Computed values

According to PBE+D3(BJ), TiSnS4 in P-3m1 (+1.6% biaxial strain in the (0001) plane, other dimensions held) (remark: without LO-TO splitting) has an ω_max(Γ) of 361 cm^-1.
At the SevenNet-0 (machine-learned potential) level, HfZrO4 in P-4m2 (+0.5% biaxial strain in the (001) plane) (remark: without LO-TO splitting) shows an ω_max(Γ) of 620 cm^-1.
At the PBE+D3 level, cubic Li3Sb (remark: without LO-TO splitting) shows an ω_max(Γ) of 354 cm^-1.
Measurements on Cs2AgInCl6 (Fm-3m) find a highest zone-centre phonon of 298 cm⁻¹ (powder, Raman spectroscopy). At the DFT-PBEsol level, Cs2AgInCl6 double perovskite in Fm-3m (remark: without LO-TO splitting) shows an ω_max(Γ) of 276 cm^-1.
At the DFT-PBEsol level, SrNb2O6 in P4/mmm (+2.25% biaxial strain in the (001) plane) (remark: without LO-TO splitting) shows an ω_max(Γ) of 867 cm^-1.
At the EAM (force field) level, L10 FeNi in P4/mmm (remark: without LO-TO splitting) shows an ω_max(Γ) of 297 cm^-1.
According to DFT (LDA), a sheet of NiPS3 (+4.5% biaxial strain in its plane) (remark: doubtful; without LO-TO splitting) has an ω_max(Γ) of 497 cm^-1.
According to PET-OMat-S (machine-learned potential), MoTiC2 in P-6m2 (remark: without LO-TO splitting) has an ω_max(Γ) of 641 cm^-1.
According to EAM (force field), TiAgAl2 in P4/mmm (remark: doubtful: it relaxed to a cell whose proportions differ from the given one's by over 8%; without LO-TO splitting) has an ω_max(Γ) of 273 cm^-1.
According to MACE-MPA-0 (machine-learned potential), ScY2AlO6 in Cm (remark: without LO-TO splitting) has an ω_max(Γ) of 771 cm^-1.
According to PBE+D3(BJ), Ga2TeSe in R3m (remark: without LO-TO splitting) has an ω_max(Γ) of 292 cm^-1.
According to SevenNet-l3i5 (machine-learned potential), ZnPtO3 in Cmcm (remark: without LO-TO splitting) has an ω_max(Γ) of 656 cm^-1.
At the PET-MAD-S 1.6 (machine-learned potential) level, Hf4NbN5 in I4/mmm (remark: without LO-TO splitting) shows an ω_max(Γ) of 572 cm^-1.
According to DFT-PBE, BaMgSe2 in R-3m (at 6 GPa) (remark: without LO-TO splitting) has an ω_max(Γ) of 255 cm^-1.
At the SevenNet-0 (machine-learned potential) level, CdZnF4 in I41/amd (remark: without LO-TO splitting) shows an ω_max(Γ) of 405 cm^-1.
According to DFT-PBEsol, Sn2HfZrO6 in P4/mmm (remark: without LO-TO splitting) has an ω_max(Γ) of 776 cm^-1.
According to MACE-MPA-0 (machine-learned potential), Pb5STe4 in R3m (remark: without LO-TO splitting) has an ω_max(Γ) of 173 cm^-1.
In experiments on BAs (zinc blende, F-43m), the highest zone-centre phonon is 697.7 cm⁻¹ (single crystal, Raman spectroscopy). At the DFT-PBEsol level, wurtzite BAs in P63mc (remark: without LO-TO splitting) shows an ω_max(Γ) of 701 cm^-1.
At the PET-OMat-S (machine-learned potential) level, PtAl2 in I4/mmm (-2% biaxial strain in the (001) plane) (remark: without LO-TO splitting) shows an ω_max(Γ) of 423 cm^-1.
At the PET-OMat-S (machine-learned potential) level, BiInNi2O6 in R3 (remark: without LO-TO splitting) shows an ω_max(Γ) of 576 cm^-1.
According to MACE-MPA-0 (machine-learned potential), PbZrO3 in P4mm (+1.5% biaxial strain in the (001) plane, other dimensions held) (remark: without LO-TO splitting) has an ω_max(Γ) of 528 cm^-1.
Measurements on unstrained GaAs (F-43m) find a highest zone-centre phonon of 269.1 cm⁻¹ (polycrystal, 295 K, micro-Raman). According to DFT-PBEsol, zinc-blende GaAs in F-43m (+1% uniaxial strain along [111]) (remark: without LO-TO splitting) has an ω_max(Γ) of 262 cm^-1.
According to PET-MAD-S 1.6 (machine-learned potential), Ge2BiSb3Se8 in C222 (remark: without LO-TO splitting) has an ω_max(Γ) of 177 cm^-1.
Experimentally, AgCl (Fm-3m) has a highest zone-centre phonon of 119 cm⁻¹ (25 K, far-infrared reflection). According to DFT-PBE, AgCl in P63mc (remark: without LO-TO splitting) has an ω_max(Γ) of 191 cm^-1.